DFT results

At the r2SCAN+U level, Co3O4 in Fd-3m shows a volume of 9.4 Å³ per atom. When Co3O4 (Fd-3m) is measured, the volume is 9.37 Å³/atom (diffraction).
At the HSE06 level, AlGeTe in P-3m1 shows a calculated band gap of 1.25 eV.
At the r2SCAN+rVV10 level, PdPtAg2Cd4 in P4/mmm shows a shear modulus of 31 GPa and a Young's modulus of 87 GPa.
According to r2SCAN+U+rVV10 fit to orders, Tl2NiMnCl6 in P4/mmm has a magnon bandwidth by the fit to orders of 126 meV, a Curie-Weiss temperature by the fit to orders of -282 K and a magnon speed by the fit to orders of 15.8 km/s.
At the HSEsol level, GeCl4 in P21/c shows a calculated least direct gap of 5.89 eV, a density of 2.02 g/cm³ and an energy above competing phases of -331 meV/atom.
According to r2SCAN, Ca5Ni2Pb in I4/mcm (spin polarization neglected) has a calculated band gap of 0.00 eV.
According to PBE+U, LiVPO4 in Cmcm has a net magnetic moment of 0.00 μB per atom.
At the r2SCAN level, ScNi3B2 in P6/mmm shows a bulk modulus of 219 GPa.
According to r2SCAN, KC9 in R-3m has a volume of 12.6 Å³ per atom.
At the r2SCAN level, La-123 (Ba2LaCu3O7) shows a largest atomic moment of 0.43 μB, a magnetisation of 0.00 T, a size of the spin polarisation at Fermi level of 0.0 % and a lead of parallel spins over the best other order of -28 meV per magnetic atom.
At the r2SCAN level, RaBaF4 in R-3m shows a volume of 20.8 Å³ per atom.
At the r2SCAN level, Nb4NiSi in P4/mcc shows a shear modulus of 110 GPa and a Young's modulus of 280 GPa.
At the r2SCAN level, K3Mo2Cl9 in R3 shows a calculated band gap of 2.32 eV.
At the r2SCAN level, Cr4NiB4H in Immm shows a net magnetic moment of 0.00 μB per atom.
According to HSE06, SrTh2I6 in C2/m has a calculated least direct gap of 0.88 eV.
According to r2SCAN, ScZrSi2 in Amm2 has a net magnetic moment of 0.00 μB per atom.